Computed values

1. trigonal Sn₃Ge₃Si₂ (P3m1, No. 156), biaxially strained by +1% in the (112̄0) plane: GGA-PBEsol strain perpendicular to the (112̄0) plane -0.607 %
2. rhombohedral VTaC₂ (R3̄m, No. 166): PET-OMAD-S (machine-learned potential) volume 9.9 Å³ per atom
3. monoclinic Cd₄SeSTe₂ (Pm, No. 6): HSE theoretical minimum direct band gap 0.706 eV
4. tetragonal NiPtMn₆ (P4/mmm, No. 123): GGA-PBEsol formation energy from the elements -0.04 eV per atom
5. orthorhombic VHfO₄ (Pmn2₁, No. 31): MACE-MPA-0 (machine-learned potential) isotropic shear modulus μ (Hill approximation) 40.62 GPa, isotropic Young's modulus in the Voigt–Reuss–Hill (VRH) scheme 111.2 GPa, energy difference ΔE with respect to the I4̄m2 phase -7.07 meV/atom, Poisson's ratio (Hill) 0.368, polycrystalline longitudinal sound velocity 5.592 km s⁻¹, vt (polycrystal) 2.552 km s⁻¹
6. cubic PbCsF₃: r²SCAN theoretical band gap Eg 3.38 eV
7. spinel In₂MgS₄: MACE-MPA-0 (machine-learned potential) volume 22.9 Å³ per atom; vs lab value: volume 21.80 Å³/atom (diffraction)
8. tetragonal HfSrSb₂Se₂ (P4mm, No. 99), keeping the SrHfSb₂Te₂ lattice: GGA-PBE average nearest-neighbour interatomic distance 2.939 Å, d_avg (Se site to first-shell neighbours) 3.420 Å
9. cubic ZnTe: GW (G0W0@PBE) theoretical minimum direct band gap 1.918 eV; vs lab value: band gap 2.26 eV
10. rhombohedral Cd₂AsCl (R3m, No. 160), biaxially strained by +2.4% in the (0001) plane: GGA-PBE volume 32.1 Å³ per atom
11. rhombohedral WZrCB (R3m, No. 160): rSCAN DOS within ~0.2 eV of EF 0.382 states/eV per atom, average vF 4.735 10⁵ m/s
12. orthorhombic Sn₂SiGeO₈ (Pmmm, No. 47), biaxially strained by +0.5% in the (001) plane: GGA-PBEsol volume 10.6 Å³ per atom
13. triclinic NiMnB₂P₂ (P1, No. 1), keeping the MnIrB₂P₂ lattice: GGA-PBE DOS within ~0.2 eV of EF 0.346 states/eV per atom, electron spin polarization in an energy window around EF -42.46 %, largest single-site spin moment (m_max) 3.035 μB
14. cubic Be₄TeSe₇ (F4̄3m, No. 216): HSE theoretical band gap Eg 0.00 eV
15. orthorhombic Zr₂HfBa₃O₉ (Cmmm, No. 65), biaxially strained by +3% in the (001) plane: GGA-PBEsol total energy per atom referenced to zero strain 26.89 meV/atom, mean in-plane stress (negative in compression) 9.459 GPa
16. cubic Si (Ia3̄, No. 206), under 1.5 GPa pressure: EDIP (force field) (remark: without LO-TO splitting) highest Γ-point phonon frequency 553 cm-1; vs lab value: Si (diamond cubic, Fd-3m) at ambient pressure: highest zone-centre phonon 520 cm⁻¹ (single crystal, micro-Raman)
17. TiO₂-II (Pbcn, No. 60): optB88-vdW (remark: doubtful: the differences between the cells may be largely numerical noise or rounding) me* 2.03 m_0; vs lab value: TiO2 (anatase, I41/amd): electron mass 1 m_e (single crystal)
18. tetragonal TaScBa₂O₆ (P4/mmm, No. 123): GGA-PBEsol (remark: doubtful) me* 0.45 m_0
19. monoclinic TaGaO₄ (P2/c, No. 13), keeping the InTaO₄ lattice: GGA-PBEsol (remark: without LO-TO splitting) highest Γ-point phonon frequency 694 cm-1
20. monoclinic Lu₂YLaO₆ (Pm, No. 6), +2% strain along [100], no Poisson relaxation: r²SCAN (remark: doubtful: the result may have an error that comes from the set-up or the analysis) first-shell Lu bond distance (max.) 2.575 Å
21. monoclinic Hg₅ZnS₆ (Pm, No. 6), keeping the CdHg₅S₆ lattice: GGA-PBE average nearest-neighbour interatomic distance 2.546 Å, mean distance between the zinc site and the 4 closest atoms 2.449 Å
22. ScN (Fm-3m), at 16 GPa: GGA-PBEsol theoretical band gap Eg 0.00 eV; vs lab value: ScN (Fm-3m) at ambient pressure: band gap 0.9 eV
23. ScBN2 (P4/mmm), at 6 GPa: GGA-PBE stiffness matrix element C13 145.3 GPa, stiffness matrix element C33 381.1 GPa, stiffness matrix element C44 111.1 GPa
24. rhombohedral NbNaO₃ (R3m, No. 160), biaxially strained by -0.75% in the (0001) plane: PW91 total energy per atom referenced to zero strain 1.176 meV/atom, mean in-plane stress (negative in compression) -1.965 GPa
25. cubic SrTiO3 (Pm-3m), +2.4% uniaxial strain along [111], other dimensions held: TPSS theoretical band gap Eg 2.01 eV; vs lab value: unstrained SrTiO3 (cubic perovskite, Pm-3m): band gap 3.2 eV
26. rhombohedral LiNa₃Cl₃I (R3m, No. 160): LDA volume 21.8 Å³ per atom
27. tetragonal PbAs₂Sb₂O₉ (I4/mmm, No. 139), under 10 GPa pressure: GGA-PBE crystallographic density Dx 7.349 g/cm3, average nearest-neighbour interatomic distance 2.017 Å, shortest bond length from O to its first coordination sphere 1.886 Å, first-shell O bond distance (max.) 2.067 Å, volume strain εV -21.96 %
28. CsCl-type RuSi (Pm3̄m, No. 221), under 12 GPa pressure: GGA-PBEsol theoretical band gap Eg 0.00 eV; vs lab value: RuSi (P213) at ambient pressure: band gap 0.26 eV (electrical transport)
29. Hf4NbN5 (R-3m): GGA-PBEsol DOS within ~0.2 eV of EF 0.320 states/eV per atom
30. monoclinic NbTaSc₂O₈ (P2, No. 3), +2.4% uniaxial strain parallel to [100]: TPSS (remark: doubtful) direction-averaged hole mass mh (harmonic mean) 2.485 m_0
31. GaScAl2O6 (R3), -0.75% biaxial strain in the (0001) plane: GGA-PBEsol lattice parameter a 4.948 Å, lattice constant c 13.43 Å, crystallographic density Dx 4.630 g/cm3, average nearest-neighbour interatomic distance 1.905 Å, shortest bond length from Al to its first coordination sphere 1.877 Å, first-shell Al bond distance (max.) 2.001 Å
32. SiC (Amm2): PET-OMAD-S (machine-learned potential) (remark: without LO-TO splitting) highest Γ-point phonon frequency 848 cm-1; vs lab value: SiC (3-layer polytype, F-43m): highest zone-centre phonon 795 cm⁻¹ (Raman)